Simulation summary

| Formula | Symmetry | System | Functional | Remark | Result | measured |
|---|---|---|---|---|---|---|
| HfTi2TaN4 | P3m1, #156 | tantalum-site zirconium (Zr_Ta) (site 1 of 2), 16.7% Zr doping | GGA-PBEsol | - | electronic density of states near the Fermi level (within about 0.4 eV) 0.359 states/eV per atom | - |
| SrY3Co | R-3m, #166 | cobalt-site nickel (Ni_Co), sublattice concentration 1/7 | HSE06 | - | electronic density of states near the Fermi level (within about 0.4 eV) 1.037 states/eV per atom | - |
| ordered W0.25Mo1.75N | Pmm2, #25 | neutral tungsten-on-molybdenum antisite defect (W_Mo) (site 7 of 7), 24-atom simulation cell, with respect to the elemental phases | LDA | doubtful: it includes the strain energy of another functional's geometry | formation enthalpy 0.3 eV | - |
| Co2CuAl3(101) slab | P4/mmm, #123 | 5.4-Å-thick slab | PBEsol+DMFT | - | long-time d-shell moment in the paramagnet (maximum over sites) 0.511 μ_B; max. d-shell μ_inst 1.431 μ_B; QP mass enhancement 1.647 | - |
| face-centered tetragonal In | - | - | r2SCAN-L | - | V/N 27 Å³ per atom | volume = 26.02 Å³/atom (diffraction) |
| Hg3Zn3S2Se4 | P3m1 | neutral S vacancy (next to 4 Hg), 48-atom cell, from the pure elements | mBEEF | doubtful: it includes the strain energy of another functional's geometry | formation enthalpy 1.0 eV | - |
| Cd2SnGeP2As2 | C2, #5 | - | r²SCAN | - | bulk modulus K 63 GPa | - |
| TaRuAu | I4mm | (100) surface, 13.2 Å film | LDA | doubtful: it includes the strain energy of another functional's geometry | surface energy σ 2.8 J/m^2 | - |
| ordered RbCl0.75Br0.25 | I4/mmm, #139 | chlorine-site tellurium (Te_Cl) (site 1 of 2), sublattice concentration 1/15 | HSE06 | - | computed widest band gap in the vicinity of the Fermi level 2.782 eV; computed occupied-unoccupied gap 1.271 eV; net spin magnetization integrated over the cell 1 μ_B; largest single-site spin moment (m_max) 0.754 μ_B | - |
| Cr5Mn(100) slab | C2/m, #12 | 12.6-Å-thick slab | PET-OMat-S (machine-learned potential) | - | surface energy σ 3.2 J/m^2 | - |
| TiIr | P4/mmm | - | HSE12 | - | electronic density of states near the Fermi level (within about 0.4 eV) 0.529 states/eV per atom | - |
| Mg2RuCoSb2 | C2/c, #15 | cobalt-site aluminum (Al_Co), sublattice concentration 1/4 | HSE06 | - | electronic density of states near the Fermi level (within about 0.4 eV) 0.223 states/eV per atom; near-EF spin polarization 29.49 %; net spin magnetization integrated over the cell 4.024 μ_B; largest single-site spin moment (m_max) 1.723 μ_B | - |